Computed values

| formula | space group | system | theory | remark | result | measured |
|---|---|---|---|---|---|---|
| hafnium zirconium tantalum sulfide (HfZrTaS₆) | - | free-standing 2D crystal | DFT-HSE06 | doubtful | work function Φ 5.24 eV | - |
| CaSnBi2O8 | Cmm2 | - | MACE-MPA-0+D3(BJ) (machine-learned potential) | - | mean atomic volume 14.1 A^3/atom | - |
| VRuCoAl | P4mm | on the lattice of VRuCoGa | DFT-HSE06 | - | DOS near E_F (about ±0.2 eV) 0.186 states/eV per atom; spin polarization near the Fermi level 74.19 %; maximum local spin moment 1.464 μ_B | - |
| tetragonal nickel niobium germanide (Ni₂NbGe₂) | I4/mmm, tetragonal | - | PET-OMat-S (machine-learned potential) | - | mean atomic volume 14.2 A^3/atom | - |
| rhombohedral AlB₆N₇ | R3, rhombohedral | - | PET-OMat-S (machine-learned potential) | - | VRH shear modulus G 75.87 GPa; Young's modulus (Voigt–Reuss–Hill average) 189.8 GPa; elastic stiffness coefficient c11 615.1 GPa; elastic stiffness coefficient c12 148.4 GPa; elastic stiffness coefficient c13 60.72 GPa; elastic stiffness coefficient c33 51.76 GPa | - |
| trigonal SnGeSi₁₀ | P3m1, trigonal | - | DFT-HSE06 | doubtful: it includes the strain energy of another functional's geometry | formation energy per atom 0.06 eV atom⁻¹ | - |
| perfluoronaphthalene (C₁₀F₈) | - | +1.6% [010] uniaxial strain | PET-OMat-S+D3(BJ) (machine-learned potential) | - | mean atomic volume 13.1 A^3/atom | unstrained C10F8 (P21/c): volume = 11.76 Å³/atom (100 K, diffraction) |
| tetragonal Ti₅Al₁₁ intermetallic | P4mm, tetragonal | ε = +3.6% along [110], all other strain components zero | optB88-vdW | - | DOS near E_F (about ±0.4 eV) 0.492 states/eV per atom | - |
| hexagonal lithium tantalum telluride (LiTaTe₂) | P6₃/mmc, hexagonal | - | SevenNet-0 (machine-learned potential) | - | bulk modulus K 50 GPa | - |
| triclinic In₁₂C₂P₃N | P1, triclinic | +1.2% (001) biaxial strain | DFT-PBEsol | - | DOS near E_F (about ±0.4 eV) 0.274 states/eV per atom; elastic strain energy 1.517 meV/atom; average in-plane stress (tensile positive) 1.011 GPa | - |
| LiICl2 | P63/mmc | at 2 GPa | DFT-PBEsol | - | theoretical lowest direct bandgap 0.345 eV | - |
| rhombohedral Zn₇S₃SeTe₃ | R3m, rhombohedral | - | DFT-r2SCAN | - | D_calc 6.138 g/cm3; mean nearest-neighbor separation 2.644 Å; unit cell dimension a 3.787 Å; unit cell dimension c 66.39 Å; Zn-site bond length averaged over the 6 nearest neighbours 2.703 Å | - |
| tetragonal gadolinium scandium silicide (GdScSi) | I4/mmm, tetragonal | - | optPBE-vdW | - | net magnetic moment μ 2.61 μB/atom | - |
| cubic BaCaRuBO₆ | F-43m, cubic | - | DFT-PBEsol | not the ground state; doubtful | lowest optical-branch frequency at the BZ center (negative for an imaginary mode) -582.7 cm⁻¹ | - |
| monoclinic ordered CsRbAgP₀.₅As₀.₅ | Pm, monoclinic | - | DFT-r2SCAN | - | formation energy per atom -0.45 eV atom⁻¹ | - |
| monoclinic potassium pentaselenide (K₂Se₅) | C2/m, monoclinic | pressurized to 4 GPa | MGGAC | - | effective mass of electrons 0.36 m₀ | - |